We ran MACE-MPA-0 (machine-learned potential) on IrTa₃Si₄ (space group Pm) (remark: doubtful: it relaxed to a cell whose proportions differ from the given one's by over 8%; without LO-TO splitting) and found that its highest optical phonon frequency at Γ is 379 cm⁻¹.
When O3-NaCoO2 (space group R-3m) is calculated with PBE+U (remark: without LO-TO splitting), the highest optical phonon frequency at Γ is 585 cm⁻¹. In experiments on it, the highest zone-centre phonon is 586 cm⁻¹ (powder, Raman scattering).
We ran r2SCAN meta-GGA on HgCd₂S₃ (space group Imm2) (remark: without LO-TO splitting) and found that its highest optical phonon frequency at Γ is 288 cm⁻¹.
We ran GGA-PBE on B1 LiCl (-1% uniaxial deformation along [111]) (remark: without LO-TO splitting) and found that its highest optical phonon frequency at Γ is 183 cm⁻¹. Measurements on LiCl (Fm-3m) find a highest zone-centre phonon of 201 cm⁻¹ (film, far-infrared transmission).
We ran r2SCAN meta-GGA on an isolated sheet of Sc₂Se₂Te (remark: without LO-TO splitting) and found that its highest optical phonon frequency at Γ is 275 cm⁻¹.
When Mg3AlGaO6 (space group R3m) is calculated with SevenNet-l3i5 (machine-learned potential) (remark: without LO-TO splitting), the highest optical phonon frequency at Γ is 671 cm⁻¹.
When In₅SbAs₄ (space group I4̄m2) is calculated with PET-OMat-S (machine-learned potential) (remark: without LO-TO splitting), the highest optical phonon frequency at Γ is 206 cm⁻¹.
When TiZrS₄ (space group P3̄m1) ((0001)-plane biaxial strain: +1%) is calculated with PBE+D3(BJ) (remark: without LO-TO splitting), the highest optical phonon frequency at Γ is 360 cm⁻¹.
When ZrHfSiGe (space group Pm) is calculated with PET-MAD-S 1.6 (machine-learned potential) (remark: without LO-TO splitting), the highest optical phonon frequency at Γ is 338 cm⁻¹.
When ZB InP (+3.6% [110]/[001] shear strain) is calculated with revPBE (remark: without LO-TO splitting), the highest optical phonon frequency at Γ is 282 cm⁻¹. When unstrained InP (zinc blende, F-43m) is measured, the highest zone-centre phonon is 302 cm⁻¹ (confocal micro-Raman).
We ran EAM (force field) on WMo2 (space group P-3m1) (+1.2% uniaxial strain along [0001]) (remark: without LO-TO splitting) and found that its highest optical phonon frequency at Γ is 255 cm⁻¹.
When VNb₃C₂ (space group P3m1) (+3% [11̄00]/[112̄0] shear strain) is calculated with GGA-PBE (remark: without LO-TO splitting), the highest optical phonon frequency at Γ is 654 cm⁻¹.
When rock-salt TiN (space group Fm-3m) (+1.5% uniaxial strain along [001]) is calculated with GFN1-xTB (tight binding) (remark: without LO-TO splitting), the highest optical phonon frequency at Γ is 293 cm⁻¹.
When B₂NP (space group R3m) ((0001)-plane biaxial strain: -1.5%) is calculated with GGA-PBE (remark: without LO-TO splitting), the highest optical phonon frequency at Γ is 972 cm⁻¹.
When CoPdTe₂Se₂ (space group P2/m) is calculated with PET-OMat-S (machine-learned potential) (remark: without LO-TO splitting), the highest optical phonon frequency at Γ is 245 cm⁻¹.
We ran GGA-PBEsol on YbSi (space group Cmcm) (+0.8% uniaxial deformation along [100]) (remark: without LO-TO splitting) and found that its highest optical phonon frequency at Γ is 395 cm⁻¹.
When Ga₄TeSeS₂ (space group P3m1) (-2% uniaxial deformation along [11̄00]) is calculated with PET-OMAD-S+D3(BJ) (machine-learned potential) (remark: without LO-TO splitting), the highest optical phonon frequency at Γ is 339 cm⁻¹.
When rutile GeO₂ (at p = 4.5 GPa) is calculated with PET-MAD-S 1.6 (machine-learned potential) (remark: without LO-TO splitting), the highest optical phonon frequency at Γ is 865 cm⁻¹. When GeO2 (rutile, P42/mnm) at ambient pressure is measured, the highest zone-centre phonon is 870 cm⁻¹ (single crystal, nonpolarized backscattering Raman).
When quartz (SiO₂) (space group P3₂21) (uniaxial strain ∥ [0001]: +2%, transverse dimensions constant) is calculated with GGA-PBEsol (remark: without LO-TO splitting), the highest optical phonon frequency at Γ is 1145 cm⁻¹. In the lab, unstrained SiO2 (P3221) shows a highest zone-centre phonon of 1157 cm⁻¹ (1.5 K, infrared reflectivity fit).
We ran PBE+D4 on Sb2Te3 (space group R-3m) (at 6 GPa) (remark: without LO-TO splitting) and found that its highest optical phonon frequency at Γ is 183 cm⁻¹. Experiment gives Sb2Te3 (rhombohedral, R-3m) at ambient pressure a highest zone-centre phonon of 165 cm⁻¹ (Raman spectroscopy).
We ran GGA-PBEsol on Na₃K₂F₅ (space group I4/mmm) (remark: without LO-TO splitting) and found that its highest optical phonon frequency at Γ is 358 cm⁻¹.
We ran r2SCAN meta-GGA on PtIn2 (space group Fm-3m) (-2% biaxial strain in the (001) plane) (remark: without LO-TO splitting) and found that its highest optical phonon frequency at Γ is 147 cm⁻¹.
We ran PET-OMat-S (machine-learned potential) on B₂NSb (space group P3m1) (remark: without LO-TO splitting) and found that its highest optical phonon frequency at Γ is 871 cm⁻¹.
When Cs3GaP2 (space group C2/c) is calculated with PET-OMat-S (machine-learned potential) (remark: without LO-TO splitting), the highest optical phonon frequency at Γ is 462 cm⁻¹.